hybrid DFT (HSE06) gives InRu$_{2}$Ta (Fm$\bar{3}$m) a computed minimum direct energy gap of 0.47 eV.
r²SCAN+rVV10 predicts that a Bi$_{2}$F$_{4}$S(11$\bar{2}$0) slab (R3m) has a surface formation energy of 0.57 J/m^2.
hybrid DFT (HSE06) gives KBeAs (P63/mmc) a computed minimum direct energy gap of 1.83 eV.
DFT (r2SCAN) gives the (100) surface of MgZnSi2As4 (I-4) a surface formation energy of 0.86 J/m^2.
As measured, InBi (P4/nmm) has a volume of 29.88 Å³/atom (diffraction). DFT (r2SCAN) predicts that indium monobismuthide (InBi) (I4$_{1}$md) has an average volume per atom of 31.1 Å3/atom.
hybrid DFT (HSE06) predicts that AgNiCoO4 (P2/m) has a computed minimum direct energy gap of 2.08 eV.
r²SCAN+rVV10 predicts that InAl3Sb4 (P-43m) has an average volume per atom of 30.4 Å3/atom.
r²SCAN+rVV10 predicts that BeAlB (F-43m) has a B$_{0}$ of 146 GPa.
Experiment gives MgGeN2 (Pna21) a band gap of 4.28 eV (film, optical transmittance). hybrid DFT (HSE06) gives MgGeN2 (Pca21) a computed minimum direct energy gap of 4.13 eV and a computed E$_{gap}$ with SO coupling of 4.13 eV.
r²SCAN with the coupling to phonons gives BeNV$_{3}$ (Cmcm) (spin-orbit: if heavy) a Sommerfeld coefficient γ (r2SCAN, SOC-corrected where applicable) of 8.08 mJ/(mol K²).
DFT (r2SCAN) predicts that AsIn$_{2}$Te (R$\bar{3}$m) has a modulus of rigidity of 34 GPa and an elastic modulus of 86 GPa.
r²SCAN with the gap of HSE06, with independent particles gives ReBr3 (R-3m) a k$_{film}$(193 nm) of 1.08 and a real part of the film's complex refractive index at 193 nm of 1.85.
Boltzmann equation in r²SCAN+U predicts that O$_{5}$SiV$_{2}$ (Fddd) (temperature: 600) (remark: without scattering by spins) has an isotropically averaged lattice contribution to the thermal conductivity at 600 K (DFT+U, r2SCAN functional) of 6.60 W/m·K, a r2SCAN+U BTE phonon thermal conductivity κ$_{ph}$ in the direction of poorest heat conduction at 600 K of 3.77 W/m·K and a lattice thermal conductivity anisotropy κ$_{max}$/κ$_{min}$ at 600 K (r2SCAN+U, BTE) of 2.11.
hybrid DFT (HSE06) predicts that monoclinic AlGaO$_{3}$ (C2/m) (temperature: 300) has a κ$_{ph}$ at 300 K along the most thermally conductive direction, from the BTE at the HSE06 level of 34.73 W/m·K, an isotropic average of κ$_{l}$ at 300 K in the absence of isotopic disorder (HSE06 Boltzmann transport calculation) of 26.03 W/m·K, a τ$_{4ph}$⁻¹/τ$_{tot}$⁻¹ for heat-carrying phonons at T = 300 K (HSE06, Boltzmann equation) of 3.4 %, a phonon mean free path at 50% cumulative lattice thermal conductivity at 300 K (BTE, HSE06) of 71.7 nm, a lattice thermal conductivity κ$_{a}$ at 300 K (Boltzmann transport, HSE06 hybrid functional) of 19.40 W/m·K and a HSE06-BTE κ$_{l}$ ∥ b at 300 K of 34.73 W/m·K.
DFT (r2SCAN) gives cubic Dy12Pb4B3C (Im-3m) a density of 9.45 g/cc, a decomposition energy (negative if stable) of 24 meV/atom and a density of states at the Fermi energy of 0.26 per eV per atom.
r²SCAN+U gives CoCu$_{8}$O$_{24}$Ta$_{6}$Zn (R3) a magnetization M of 0.00 μB/atom.
DFT (r2SCAN) gives CeN$_{2}$Ti (C2/m) a B$_{0}$ of 197 GPa.
r²SCAN+U predicts that F$_{7}$HfMnRb (Cmcm) has a modulus of rigidity of 30 GPa and an elastic modulus of 78 GPa.
r²SCAN+DMFT at 600 K with no U on the anions gives Cr$_{3}$O$_{6}$V (R$\bar{3}$) a photon energy at which an insulator's DMFT absorption coefficient reaches 5 μm⁻¹ of 1.1 eV, a solar absorptance α$_{s}$ of a 200 nm thick film (DMFT) of 76 %, an optical absorption coefficient α at λ = 633 nm (DMFT) of 11.1 per μm and a reflectivity at 633 nm (DMFT) of 23 %.
r²SCAN+DMFT at 600 K predicts that vanadium(II) oxide (VO) (Pmmn) (double counting: following, kelvin: 600) has a share of the density of states projected onto magnetic ions at the poorer gap edge in dynamical mean-field theory (0 if there is no gap or a wide band sets it) of 92 %.
DFT (r2SCAN) gives a DyGaSn(11$\bar{2}$0) slab (P6$_{3}$/mmc) a surface formation energy of 0.55 J/m^2.
r²SCAN+rVV10 gives Bi$_{2}$Pb (P$\bar{3}$m1) a magnetization M of 0.00 μB/atom.
r²SCAN+rVV10 gives Ca$_{4}$CoHf$_{5}$O$_{28}$TaTi$_{5}$ (P1) a ΔH$_{f}$ of -3.46 eV per atom.
r²SCAN+rVV10 gives Ge$_{2}$N$_{7}$Ti$_{4}$ (P$\bar{3}$m1) an average volume per atom of 10.4 Å3/atom.